Computed values

| Formula | Symmetry | System | Functional | V/N [Å³ per atom] | lab value |
|---|---|---|---|---|---|
| rhombohedral ordered Cd$_{0.2}$Hg$_{0.8}$Se | R3m | - | GGA-PBEsol | 28.9 | - |
| trigonal NiFe$_2$ | P$\bar{3}$m1 | - | GGA-PBEsol | 11.0 | - |
| orthorhombic boron nitride | Fmm2 | - | LDA | 8.8 | BN (F-43m): volume = 5.91 Å³/atom (diffraction) |
| orthorhombic Fe$_7$Pd | Cmmm | +2% axial strain in the [100] direction | EAM (force field) | 12.2 | - |
| CoTi | P-3m1 | - | EAM (force field) | 14.5 | - |
| tetragonal Al$_{2}$GaInN$_{4}$ | I$\bar{4}$ | at 10 GPa | PET-OMAD-S (machine-learned potential) | 11.2 | - |
| tetragonal hafnia | P4$_2$/nmc | (001) plane strained biaxially by +2% | r²SCAN | 11.3 | unstrained HfO2 (P21/c): volume = 11.53 Å³/atom (diffraction) |
| TlAlF4 | C2/c | - | GGA-PBEsol | 13.6 | TlAlF4 (P4/mmm): volume = 13.87 Å³/atom (diffraction) |
| Nb4Zn3In6Si3 | Pmm2 | - | GGA-PBEsol | 17.4 | - |
| AlSb | Cmcm | - | GGA-PBEsol | 22.9 | AlSb (F-43m): volume = 28.86 Å³/atom (diffraction) |
| HfZr3O8 | Amm2 | -4.5% uniaxial strain along [001] | PET-MAD-S 1.6 (machine-learned potential) | 10.8 | - |
| calomel (mercury(I) chloride) | - | - | rev-vdW-DF2 | 27.6 | volume = 27.35 Å³/atom (diffraction) |
| tetragonal Hf$_2$AgCd | P4mm | (001) plane strained biaxially by -1.5% | GGA-PBEsol | 19.7 | - |
| trigonal InGaAlSb$_3$ | P3m1 | - | GGA-PBE | 32.5 | - |
| hexagonal K$_5$TeCl$_3$ | P$\bar{6}$2m | - | PET-OMAD-S (machine-learned potential) | 45.5 | - |
| monoclinic MgCdZnO$_3$ | Cm | - | PBEsol+U | 12.7 | - |
| monoclinic ordered Sn$_{0.375}$Ge$_{0.625}$ | Pm | at 1 GPa | r²SCAN | 26.8 | - |
| ZrWTe8 | P422 | -1% biaxial strain in the (110) plane | GGA-PBEsol | 28.4 | - |
| tetragonal MgAg$_2$SiS$_4$ | I$\bar{4}$ | - | MACE-MPA-0 (machine-learned potential) | 22.2 | - |
| 4H-silicon carbide | - | (0001) plane strained biaxially by -1.6% | SevenNet-0 (machine-learned potential) | 10.2 | unstrained SiC (R3m): volume = 10.36 Å³/atom (diffraction) |
| monoclinic HgZn$_7$SeTe$_7$ | Pm | -1% axial strain in the [001] direction | GGA-PBE | 29.5 | - |
| CdZn3Se3Te | Cm | -3.6% uniaxial strain along [010] | Stillinger-Weber (force field) | 25.0 | - |
| tetragonal SnWO$_5$ | I4mm | at 5 GPa | r²SCAN | 17.7 | - |
| hexagonal TaSnS$_2$ | P6$_3$/mmc | - | r²SCAN | 21.0 | volume = 20.49 Å³/atom (diffraction) |